First-principles data

According to HSEsol, Ru4GeSi3 (#146) (+4.5% biaxial strain in the (11-20) plane) (remark: doubtful: the k-points may have missed a band edge, or a crossing of bands) has a calculated E_gap of 0.34 eV.
According to PW91, a two-dimensional crystal of CaCdCl4 (calcium cadmium chloride) has a CBM depth below vacuum of 4.09 eV.
At the DFT-r2SCAN level, zinc-blende mercury selenide (#216) (+1.5% biaxial strain in the (001) plane) shows a lowest zone-centre optic mode frequency (negative when imaginary) of 109.1 cm-1.
According to DFT-r2SCAN, BiSbTe3 (#12) (remark: doubtful: it includes the strain energy of another functional's geometry) has a formation energy of -0.18 eV atom⁻¹.
According to DFT-PBE, Ga3ScO6 (R3) has a calculated E_gap of 3.03 eV.
At the DFT-PBE level, intermetallic Li2CdPd (#225) (remark: without LO-TO splitting) shows a highest phonon wavenumber at q = 0 (without LO–TO splitting) of 435 cm-1.
According to DFT-PBEsol, Ni3CuAl4 (R-3m) (+2% biaxial strain in the (0001) plane) has a mean atomic volume of 12.4 Å3/atom.
According to DFT-PBEsol, Mg2SbCl (#156) has a formation energy of -0.81 eV atom⁻¹.
At the revTPSS level, Zr3TiN2 (Imma) (Ima2 order) shows an electronic DOS in a window of about ±0.4 eV centered on the Fermi energy of 0.518 states/eV per atom.
According to DFT-PBEsol, intermetallic AlW2Mo3 (#6) (+2% biaxial strain in the (100) plane, other dimensions held) has an electronic DOS in a window of about ±0.2 eV centered on the Fermi energy of 0.569 states/eV per atom, an elastic strain energy of 21.31 meV/atom and an average in-plane stress (tensile positive) of 10.89 GPa.
According to DFT-PBEsol, lithium nitride hydride (#88) (+2% biaxial strain in the (100) plane) has a static dielectric constant of 11.8.
At the HSE06@PBE level, InAlPAs (#25) (+1.5% biaxial strain in the (001) plane, other dimensions held) shows a calculated E_gap of 1.64 eV.
According to HSE06@PBE, NaLiNb2O6 (R3) (-0.8% uniaxial strain along [0001]) has a calculated E_gap of 5.20 eV.
At the DFT-PBEsol level, HZO (#115) (+1.5% biaxial strain in the (001) plane) shows a mean atomic volume of 11.2 Å3/atom.
At the PW91 level, InGaO3 (indium gallium oxide) (#161) (+1.5% biaxial strain in the (11-20) plane) (remark: doubtful) shows a hole effective mass mh* harmonically averaged over directions of 1.528 m_e.
At the DFT-PBEsol level, Mn3Co3Ga2N2 (manganese cobalt gallium nitride) (#47) shows a mean atomic volume of 10.2 Å3/atom.
According to CHGNet 0.3.0 (machine-learned potential), MgHgSe2 (magnesium mercury selenide) (#115) (on the lattice of CdHgSe2) has a polycrystalline shear modulus in the Voigt-Reuss-Hill approximation of 4.69 GPa, a modulus of elasticity (Hill average) of 13.48 GPa, a C11 of 47.52 GPa, a C12 of 30.63 GPa, a C13 of 32.05 GPa and a C33 of 37.14 GPa.
According to PW91, GeSnO4 (#65) has a calculated E_gap of 0.95 eV.
At the DFT (LDA) level, a two-dimensional crystal of Ga6TeSe2S3 (remark: doubtful) shows an E_vac − E_VBM of 6.22 eV.
At the DFT-r2SCAN level, WSiC2 (#156) (+1% biaxial strain in the (0001) plane) shows a calculated E_gap of 0.00 eV.
According to DFT-PBEsol, GaAl5As6 (gallium aluminum arsenide) (#6) (on the lattice of GaAl5P6) has a mean distance to the closest neighbouring atom of 2.366 Å and a mean distance between the arsenic site and the 4 closest atoms of 2.367 Å.
At the DFT (LDA) level, a two-dimensional crystal of GeBiSbSe4 (+1.2% biaxial strain in its plane) (remark: doubtful) shows an E_vac − EF of 5.86 eV.
At the PET-MAD-S 1.6 (machine-learned potential) level, rock-salt InN (Fm-3m) shows a mean atomic volume of 12.6 Å3/atom. Experiment gives InN (P63mc) a volume of 15.39 Å³/atom (diffraction).
According to DFT-PBEsol, GaSc2N3 (P3m1) has a mean atomic volume of 12.4 Å3/atom.